compound	space group	system	theory	remark	result	observed
TaTiW₆	Cmmm	-	r²SCAN+SOC	-	mean density of states in a window of roughly ±0.2 eV centred on EF 0.572 states/eV per atom	-
MgRhAgGa	F-43m	-	r²SCAN+SOC	-	mean density of states in a window of roughly ±0.2 eV centred on EF 0.436 states/eV per atom; average Fermi velocity 7.545 10⁵ m/s	-
Ta₂Se	P4/nmm	uniaxial strain ∥ [110]: -0.8%	LDA	-	mean density of states in a window of roughly ±0.2 eV centred on EF 0.670 states/eV per atom	-
Zr₃SSeTe₄	P3m1	-1% equibiaxial strain in (0001)	r²SCAN+rVV10	-	mean density of states in a window of roughly ±0.2 eV centred on EF 0.174 states/eV per atom; strain energy Es 1.635 meV atom⁻¹; average in-plane stress (tensile positive) -0.928 GPa	-
K₂CuCl	Cmcm	-	PBEsol+U	-	mean density of states in a window of roughly ±0.2 eV centred on EF 0.219 states/eV per atom	-
Ag₄Al	Cmmm	-	r²SCAN+D4+SOC	-	mean density of states in a window of roughly ±0.2 eV centred on EF 0.275 states/eV per atom	-
Sn2SiGe3	Imm2	-	PBEsol	-	mean density of states in a window of roughly ±0.2 eV centred on EF 0.083 states/eV per atom	-
Ta3NbRh4In2	Amm2	+1.6% biaxial strain in the (010) plane, other dimensions held	r²SCAN+rVV10	-	mean density of states in a window of roughly ±0.2 eV centred on EF 0.709 states/eV per atom	-
Ca4Pd4ZnAg	C2/m	-	HSE06	-	mean density of states in a window of roughly ±0.2 eV centred on EF 0.315 states/eV per atom	-
BaNiPF	P4/nmm	-	HISS	-	mean density of states in a window of roughly ±0.2 eV centred on EF 0.200 states/eV per atom	-
BaCuZnIn	R3m	-	r²SCAN+rVV10	-	mean density of states in a window of roughly ±0.2 eV centred on EF 0.673 states/eV per atom; average Fermi velocity 4.260 10⁵ m/s	-
L21 Co₂FeSi	-	uniaxial strain ∥ [001]: -2.4%	HSE06	-	mean density of states in a window of roughly ±0.2 eV centred on EF 0.114 states/eV per atom; near-EF spin polarization 100 %; maximum local spin moment 3.306 μB; strain energy Es 5.541 meV atom⁻¹; σ (uniaxial, tension positive) -6.354 GPa	unstrained Co2FeSi (L2_1 full Heusler, Fm-3m): ordered moment = 2.6 μB (for Fe, 300 K, XMCD at L2)
CaRu₃SnGe	P6̄m2	-	PBEsol+SOC	-	mean density of states in a window of roughly ±0.2 eV centred on EF 1.218 states/eV per atom; maximum local spin moment 0.276 μB; largest orbital moment magnitude on any atom 0.030 μB	-
Hg₂Ag₃	C2/m	cell parameters taken from Au₂Ag₃	r2SCAN	-	mean density of states in a window of roughly ±0.2 eV centred on EF 0.245 states/eV per atom	-
TaSi2C3	P3m1	on the lattice of TiSi2C3	MS2	-	mean density of states in a window of roughly ±0.2 eV centred on EF 0.371 states/eV per atom	-
Ge₃S₄Te₂	P3̄m1	cell parameters taken from Hf₃S₄Te₂	N12	-	mean density of states in a window of roughly ±0.2 eV centred on EF 0.684 states/eV per atom	-
BaPt2Zn2	I4/mmm	+3.38% shear strain between [100] and [001]	PBEsol	-	mean density of states in a window of roughly ±0.2 eV centred on EF 0.381 states/eV per atom; strain energy Es 2.630 meV atom⁻¹; σ_shear 1.201 GPa	-
Sc₂VZn	P4/mmm	-	MS1	not the ground state; doubtful	mean density of states in a window of roughly ±0.2 eV centred on EF 0.961 states/eV per atom; average Fermi velocity 2.621 10⁵ m/s	-
TaRh₃	P6₃/mmc	cell parameters taken from WRh₃	LDA	-	mean density of states in a window of roughly ±0.2 eV centred on EF 0.641 states/eV per atom	-
HfRuCu4	F-43m	-	LDA	-	mean density of states in a window of roughly ±0.2 eV centred on EF 0.882 states/eV per atom	-
TaIr₂B₄	Immm	-	WC	-	mean density of states in a window of roughly ±0.2 eV centred on EF 0.185 states/eV per atom	-
HfTaMo₂	Fm3̄m	-	SCAN	-	mean density of states in a window of roughly ±0.2 eV centred on EF 1.109 states/eV per atom; average Fermi velocity 5.549 10⁵ m/s	-
ZrPdSn	P63mc	-	AM05	-	mean density of states in a window of roughly ±0.2 eV centred on EF 0.287 states/eV per atom	-
BaAgBi	P-6m2	-	PBEsol	-	mean density of states in a window of roughly ±0.2 eV centred on EF 0.186 states/eV per atom; average Fermi velocity 2.688 10⁵ m/s; GH 22.42 GPa; VRH Young's modulus 56.74 GPa; elastic stiffness constant C11 91.27 GPa; elastic stiffness constant C12 40.61 GPa	-
MgCuZn2	I4/mmm	-	PBEsol	-	mean density of states in a window of roughly ±0.2 eV centred on EF 0.250 states/eV per atom; average Fermi velocity 10.29 10⁵ m/s; GH 25.48 GPa; VRH Young's modulus 69.57 GPa; elastic stiffness constant C11 103.7 GPa; elastic stiffness constant C12 78.98 GPa	-
BaAg2VS4	I222	-	BEEF-vdW	-	mean density of states in a window of roughly ±0.2 eV centred on EF 0.443 states/eV per atom; near-EF spin polarization 99.49 %; maximum local spin moment 1.018 μB	-
ZrAgZn₂	F4̄3m	-	LDA+SOC	-	mean density of states in a window of roughly ±0.2 eV centred on EF 0.384 states/eV per atom; average Fermi velocity 6.118 10⁵ m/s	-
TaNb₂RuN₄	P3m1	-	HSE06	-	mean density of states in a window of roughly ±0.2 eV centred on EF 0.342 states/eV per atom	-
WIr₂Ga	P4/mmm	cell parameters taken from TaIr₂Ga	PBEsol	-	mean density of states in a window of roughly ±0.2 eV centred on EF 0.321 states/eV per atom; average Fermi velocity 6.805 10⁵ m/s; free-carrier plasma energy averaged over all directions 5.623 eV; intraband plasma energy for polarisation parallel to the basal plane 5.558 eV; c-axis unscreened plasma energy 5.749 eV; ρ × λ (directional average) 13.11 10⁻¹⁶ Ω m²	-
GaZn₅	P6̄m2	-	LDA	-	mean density of states in a window of roughly ±0.2 eV centred on EF 0.227 states/eV per atom	-
Nb₂AlC	R3m	-	SCAN	-	mean density of states in a window of roughly ±0.2 eV centred on EF 0.364 states/eV per atom; average Fermi velocity 5.237 10⁵ m/s	-
ZrNiCuSi2	I-4m2	+1.2% uniaxial strain along [100]	SOGGA	-	mean density of states in a window of roughly ±0.2 eV centred on EF 0.275 states/eV per atom; strain energy Es 1.105 meV atom⁻¹; σ (uniaxial, tension positive) 2.344 GPa	-